{"formula": "Ba2MnNiAs2N", "sg": "P1", "case": "UUD spin structure", "xc": "GGA-PBEsol", "a-axis length [Å]": 4.049, "length of lattice vector b [Å]": 6.037, "unit-cell parameter c [Å]": 6.684, "ρ_calc [g cm⁻³]": 6.454, "mean nearest-neighbor separation [Å]": 2.240}
{"formula": "X2-Sc2SiO5", "case": "biaxially strained by +1.5% in the (001) plane", "xc": "r²SCAN", "a-axis length [Å]": 13.91, "length of lattice vector b [Å]": 6.535, "unit-cell parameter c [Å]": 9.848, "ρ_calc [g cm⁻³]": 3.455, "mean nearest-neighbor separation [Å]": 1.778, "minimum first-shell distance around O [Å]": 1.624, "experimental value": "unstrained Sc2SiO5 (monoclinic C2/c): density = 3.52 g/cm³ (single crystal)"}
{"formula": "Ta3Mo5", "sg": "Imm2", "case": "at 2 GPa", "xc": "r²SCAN", "a-axis length [Å]": 3.192, "length of lattice vector b [Å]": 4.506, "unit-cell parameter c [Å]": 18.09, "ρ_calc [g cm⁻³]": 13.05, "mean nearest-neighbor separation [Å]": 2.728, "minimum first-shell distance around Ta [Å]": 2.713}
{"formula": "Na2CdBr4", "sg": "Cmmm", "xc": "HSE", "a-axis length [Å]": 8.548, "length of lattice vector b [Å]": 11.95, "unit-cell parameter c [Å]": 4.128, "ρ_calc [g cm⁻³]": 3.766, "mean nearest-neighbor separation [Å]": 2.852, "minimum first-shell distance around Cd [Å]": 2.790}
{"formula": "TiSnPtS6", "sg": "R3", "case": "+1% biaxial strain in the (0001) plane", "xc": "HSE06+D3", "a-axis length [Å]": 6.155, "unit-cell parameter c [Å]": 17.50, "ρ_calc [g cm⁻³]": 4.807, "mean nearest-neighbor separation [Å]": 2.408, "minimum first-shell distance around Sn [Å]": 2.544, "maximum distance from Sn to its first-shell neighbors [Å]": 2.555}
{"formula": "Mo2S3", "sg": "P21/m", "case": "+0.75% biaxial strain in the (001) plane", "xc": "r²SCAN", "a-axis length [Å]": 6.187, "length of lattice vector b [Å]": 3.229, "unit-cell parameter c [Å]": 8.654, "ρ_calc [g cm⁻³]": 5.678, "mean nearest-neighbor separation [Å]": 2.384, "minimum first-shell distance around Mo [Å]": 2.323, "experimental value": "unstrained Mo2S3 (P21/m): density = 5.91 g/cm³ (288 K)"}
{"formula": "LaNiGa3", "sg": "I4mm", "xc": "r²SCAN", "a-axis length [Å]": 4.275, "unit-cell parameter c [Å]": 10.23, "ρ_calc [g cm⁻³]": 7.228, "mean nearest-neighbor separation [Å]": 2.538}
{"formula": "Mn5CoSn6", "sg": "Immm", "xc": "GGA-PBEsol", "a-axis length [Å]": 5.289, "length of lattice vector b [Å]": 8.770, "unit-cell parameter c [Å]": 9.134, "ρ_calc [g cm⁻³]": 8.200, "mean nearest-neighbor separation [Å]": 2.645}
{"formula": "VF4", "sg": "P21/c", "case": "magnetic moments reversed on every other (001) plane", "xc": "r2SCAN+D3(BJ)", "remark": "doubtful", "a-axis length [Å]": 5.206, "length of lattice vector b [Å]": 4.969}
{"formula": "MnFe6Al5", "sg": "Cmmm", "xc": "GGA-PBEsol", "a-axis length [Å]": 4.000, "length of lattice vector b [Å]": 12.00, "unit-cell parameter c [Å]": 5.651, "ρ_calc [g cm⁻³]": 6.429, "mean nearest-neighbor separation [Å]": 2.429, "minimum first-shell distance around Mn [Å]": 2.422}
{"formula": "Cu2C2N2TeSe", "sg": "P3m1", "xc": "r²SCAN", "a-axis length [Å]": 4.184, "unit-cell parameter c [Å]": 22.77, "ρ_calc [g cm⁻³]": 3.711, "mean nearest-neighbor separation [Å]": 1.540}
{"formula": "La3Cu2Sn4", "sg": "C2/m", "case": "+1% biaxial strain in the (100) plane", "xc": "r²SCAN", "a-axis length [Å]": 11.85, "length of lattice vector b [Å]": 4.622, "unit-cell parameter c [Å]": 9.095, "ρ_calc [g cm⁻³]": 6.944, "mean nearest-neighbor separation [Å]": 2.793, "minimum first-shell distance around La [Å]": 3.251}
{"formula": "trigonal silver fulminate (AgNCO)", "xc": "r2SCAN+D3(BJ)", "a-axis length [Å]": 15.32, "unit-cell parameter c [Å]": 5.652, "ρ_calc [g cm⁻³]": 3.901, "mean nearest-neighbor separation [Å]": 1.433, "experimental value": "a = 15.39, c = 5.713 Å (diffraction), density = 3.796 g/cm³ (trigonal, single crystal, X-ray density, X-ray diffraction)"}
{"formula": "Sn2ZrS3Te3", "sg": "P3m1", "case": "[11-20] axis strained uniaxially by +0.8%", "xc": "r2SCAN+rVV10", "a-axis length [Å]": 3.864, "unit-cell parameter c [Å]": 19.12, "ρ_calc [g cm⁻³]": 5.397, "mean nearest-neighbor separation [Å]": 2.735, "minimum first-shell distance around Sn [Å]": 2.624, "maximum distance from Sn to its first-shell neighbors [Å]": 2.902}
{"formula": "HfTiZr2S8", "sg": "C2", "xc": "r2SCAN+D3(BJ)", "a-axis length [Å]": 11.62, "length of lattice vector b [Å]": 7.195, "unit-cell parameter c [Å]": 6.224, "ρ_calc [g cm⁻³]": 4.247, "mean nearest-neighbor separation [Å]": 2.485, "angle β between the conventional lattice vectors a and c [°]": 90.01}
{"formula": "Sc3Ga2N5", "sg": "I-4m2", "xc": "HSE", "a-axis length [Å]": 3.334, "unit-cell parameter c [Å]": 23.72, "ρ_calc [g cm⁻³]": 4.338, "mean nearest-neighbor separation [Å]": 2.036}